Computed values

HSE06 gives NaBiW2O8 (space group P-1) a calculated band gap E_g of 4.58 eV. In experiments on NaBiW2O8 (alloy, I41/a), the band gap is 3.5 eV (300 K, optical transmission).

r²SCAN, on the structure from r²SCAN gives rhombohedral NaCoS2 (space group R-3m) a high-frequency dielectric constant calculated with r2SCAN of 9.76.

PBE predicts that orthorhombic NH4H2PO2 (space group Cmme) has a net magnetic moment μ of 0.00 μB per atom.

r²SCAN predicts that LuB3O6 (space group Ibam) has a formation energy from the elements of -2.93 eV per atom.

an optimally tuned hybrid (PBE-based) gives CuSbS2 (space group Pnma) a tuned fraction of short-range exact exchange of 21.1 % and a Wannier spread Ω of the orbital used for tuning of 2.99 Å².

r²SCAN gives Cs2Li3I5 (space group C2/m) a density of 3.87 g/cm3, a decomposition energy ΔE_d (compound minus competing phases) of 5 meV per atom and a cohesion energy of 2.79 eV per atom.

r²SCANh predicts that tetragonal AgPS (space group I-4) has a cell volume per atom of 24.6 Å³/atom.

r²SCAN+U predicts that triclinic Mn2Mo3O9F4 (space group P1) has a net magnetic moment μ of 0.00 μB per atom.

r²SCAN+rVV10 predicts that rhombohedral TlErS2 (space group R-3m) (remark: 4f levels left out) has a calculated band gap E_g of 1.60 eV.

r²SCAN+rVV10 predicts that orthorhombic Tl2Cu2HfSe4 (space group C222) has a net magnetic moment μ of 0.00 μB per atom.

r²SCAN gives tetragonal Sr2CrRuO6 (space group I4/m) a density of 6.02 g/cm3, a decomposition energy ΔE_d (compound minus competing phases) of -50 meV per atom and a cohesion energy of 5.47 eV per atom.

r²SCAN gives trigonal PbTiMoO6 (space group P312) a cell volume per atom of 13.6 Å³/atom.

r²SCAN+rVV10 gives cubic K3TaTe4 (space group I-43m) a cell volume per atom of 37.8 Å³/atom.

r²SCAN+rVV10 gives TiTaO4 (space group Cmmm) a formation energy from the elements of -3.17 eV per atom.

r²SCAN+rVV10 predicts that orthorhombic AlSCl (space group Iba2) has a net magnetic moment μ of 0.00 μB per atom.

r²SCAN predicts that tetragonal Co2PdPt (space group I-4) has a net magnetic moment μ of 1.15 μB per atom.

r²SCANh gives tetragonal strontium lanthanum aluminate (space group I4mm) a net magnetic moment μ of 0.00 μB per atom.

r²SCAN predicts that ZnCoGeS4 (space group I-42m) has a cell volume per atom of 20.5 Å³/atom.

HSE06 gives monoclinic silver fluoride (space group C2/c) a calculated minimum direct band gap of 1.62 eV. In experiments on AgF (Fm-3m), the smallest direct gap is 4.63 eV (single crystal, direct transition at zone centre).

HSE06 gives quadruple perovskite LaMn3Cr4O12 a calculated band gap E_g of 3.44 eV.

r²SCAN+U predicts that orthorhombic LaWO3 (space group Pnma) has a density of 9.12 g/cm3 and a decomposition energy ΔE_d (compound minus competing phases) of 176 meV per atom.

r²SCAN+rVV10 gives trigonal Ga2SnTeSe2 (space group P3m1) a formation energy from the elements of -0.46 eV per atom.

r²SCAN gives orthorhombic VFeB3 (space group Cmcm) a net magnetic moment μ of 0.00 μB per atom.

r²SCAN+rVV10 predicts that orthorhombic antimony (space group Cmce) has a cell volume per atom of 31.1 Å³/atom. As measured, Sb (R-3m) has a volume of 29.96 Å³/atom (4 K, diffraction).

r²SCAN+rVV10 gives trigonal SrMn2Sb2 (space group P-3m1) a cell volume per atom of 27.8 Å³/atom.

PBE predicts that orthorhombic WOsIr (space group Pnma) has a net magnetic moment μ of 0.00 μB per atom.

r²SCAN predicts that tetragonal EuRhGeH (space group P4/nmm) has a density of 8.13 g/cm3, a decomposition energy ΔE_d (compound minus competing phases) of -17 meV per atom, a cohesion energy of 4.29 eV per atom and a DOS at E_F of 0.70 per eV per atom.

HSE06 gives Lu3GaO6 (space group P21/c) a cell volume per atom of 12.0 Å³/atom.

r²SCAN gives tetragonal Rh13Cu2 (space group I4/mmm) a net magnetic moment μ of 0.00 μB per atom.

r²SCAN predicts that cubic CdClF (space group P213) has a cell volume per atom of 17.9 Å³/atom.

r²SCAN gives L12 Fe3Pt a net magnetic moment μ of 2.34 μB per atom. When it is measured, the saturation moment per atom is 2.24 μB (Cu3Au type, 0 K, ordered state).

r²SCAN gives Zr2Rh (space group I4/mcm) (element: H) a calculated band gap after filling with hydrogen of 0.00 eV.